First-principles data

With MACE-MPA-0 (machine-learned potential), we obtain for TaGaP (P-62m) (+1.5% uniaxial strain along [0001]) a volume per atom of 15.9 Å^3/atom.
Calculations on ordered YSc<sub>0.5</sub>In<sub>0.5</sub>N<sub>2</sub> (C2/m) (uniaxial strain ∥ [001]: +1.2%) with PET-MAD-S 1.6+D3(BJ) (machine-learned potential) yield a volume per atom of 13.2 Å^3/atom.
With DFT (PBE), we obtain for alpha-PbO2-type TiO<sub>2</sub> a volume per atom of 10.5 Å^3/atom. As measured, TiO2 (P42/mnm) has a volume of 10.41 Å³/atom (diffraction).
With PBE+D3(BJ), we obtain for VPtTe4 (P2/m) a volume per atom of 24.7 Å^3/atom.
With MACE-MPA-0 (machine-learned potential), we obtain for Nb<sub>2</sub>CS MAX phase a volume per atom of 13.9 Å^3/atom.
With SevenNet-l3i5+D3(BJ) (machine-learned potential), we obtain for Ba<sub>2</sub>SnTiO<sub>6</sub> (P4mm) a volume per atom of 13.8 Å^3/atom.
With MACE-MPA-0 (machine-learned potential), we obtain for HoB<sub>2</sub> (P6/mmm) (+1% (0001) biaxial strain) a volume per atom of 11.9 Å^3/atom. In experiments on unstrained HoB2 (P6/mmm), the volume is 11.85 Å³/atom (diffraction).
With AM05, we obtain for GaAlO<sub>3</sub> (R3c) a volume per atom of 9.2 Å^3/atom.
With r2SCAN meta-GGA, we obtain for rock-salt ScS (Fm-3m) (+2% (001) biaxial strain) a volume per atom of 18.4 Å^3/atom. Measurements on unstrained ScS (Fm-3m) find a volume of 17.23 Å³/atom (diffraction).
Calculations on Pb<sub>2</sub>HfGeN<sub>4</sub> (Cm) (uniaxial strain ∥ [100]: +3%) with DFT (PBE) yield a volume per atom of 17.1 Å^3/atom.
With PBE+D3(BJ), we obtain for Sb4As3I3 (Cm) (+4.5% uniaxial strain along [001]) a volume per atom of 30.5 Å^3/atom.
Calculations on Lu<sub>2</sub>Si<sub>2</sub>O<sub>7</sub> (Fd-3m) with MACE-MPA-0 (machine-learned potential) yield a volume per atom of 9.9 Å^3/atom. Experimentally, Lu2Si2O7 (C2/m) has a volume of 12.51 Å³/atom (293 K, diffraction).
With DFT (PBE), we obtain for SrLaZnSbO6 (F-43m) a volume per atom of 13.1 Å^3/atom.
Calculations on ordered Hf<sub>0.5</sub>Zr<sub>0.5</sub>N (P4/mmm) (uniaxial strain ∥ [100]: -1%) with LAK yield a volume per atom of 12.0 Å^3/atom.
Calculations on LiCrW<sub>2</sub>O<sub>8</sub> (C2/c) with PBE+U yield a volume per atom of 11.3 Å^3/atom.
Calculations on FeCrSiGe (P2<sub>1</sub>) with DFT (PBEsol) yield a volume per atom of 11.9 Å^3/atom.
Calculations on ordered Sr<sub>0.25</sub>Ca<sub>0.75</sub>O (C2/m) with MACE-MPA-0 (machine-learned potential) yield a volume per atom of 15.0 Å^3/atom.
Calculations on Pb2MnFeO6 (P4/mmm) with PET-OMat-S (machine-learned potential) yield a volume per atom of 12.0 Å^3/atom.
With DFT (PBE), we obtain for MgCd<sub>3</sub>Zn<sub>2</sub>O<sub>6</sub> (P3m1) a volume per atom of 14.5 Å^3/atom.
Calculations on ordered Hg<sub>0.25</sub>Zn<sub>0.75</sub>S (Pm) with PET-OMAD-S (machine-learned potential) yield a volume per atom of 20.6 Å^3/atom.
With PET-OMat-S (machine-learned potential), we obtain for Cs<sub>2</sub>AgSbBr<sub>6</sub> double perovskite (-2% (001) biaxial strain) a volume per atom of 36.2 Å^3/atom.
Calculations on ZrN (P63/mmc) (started as P-3m1) with DFT (PBE) yield a volume per atom of 12.3 Å^3/atom. Experiment gives ZrN (Fm-3m) a volume of 11.99 Å³/atom (diffraction).
Calculations on FePtPdNi (R3m) with PET-OMat-S (machine-learned potential) yield a volume per atom of 13.6 Å^3/atom.
Calculations on HfTaC<sub>2</sub> (P4/mmm) with DFT (PBE) yield a volume per atom of 11.7 Å^3/atom.
With GFN1-xTB (tight binding), we obtain for ZrSi4C3Ge2 (R3m) (at 9 GPa) (remark: doubtful: this method may have relaxed the cell to another structure than the given one) a volume per atom of 14.9 Å^3/atom.
With MACE-MPA-0 (machine-learned potential), we obtain for CSi<sub>7</sub> (Pm) a volume per atom of 17.7 Å^3/atom.
With DFT (PBEsol), we obtain for Fe<sub>2</sub>CoPt<sub>2</sub>Ir<sub>3</sub> (Pmm2) a volume per atom of 13.3 Å^3/atom.
With MACE-MPA-0 (machine-learned potential), we obtain for InAl<sub>3</sub>AsBi<sub>3</sub> (Cm) (+1.2% (001) biaxial strain) a volume per atom of 32.1 Å^3/atom.
With DFT (PBEsol), we obtain for SnGeTe2 (P4/mmm) (+1% biaxial strain in the (100) plane) a volume per atom of 28.9 Å^3/atom.
With BLYP, we obtain for Ti<sub>3</sub>WIrCu<sub>5</sub> (Amm2) a volume per atom of 14.7 Å^3/atom.
Calculations on AlBNP (P3m1) with PW91 yield a volume per atom of 11.6 Å^3/atom.
Calculations on Li<sub>2</sub>IrGa (F-43m) with SevenNet-l3i5 (machine-learned potential) yield a volume per atom of 13.5 Å^3/atom. As measured, Li2IrGa (Fm-3m) has a volume of 13.77 Å³/atom (diffraction).